Compound & Space group & Theory & Volume per atom [Å³/atom] & measured \\
\hline
orthorhombic tantalum disilicide (TaSi$_{2}$) & Fddd & PET-MAD-S 1.6 (machine-learned potential) & 14.3 & TaSi2 (P6422): volume = 14.47 Å³/atom (diffraction) \\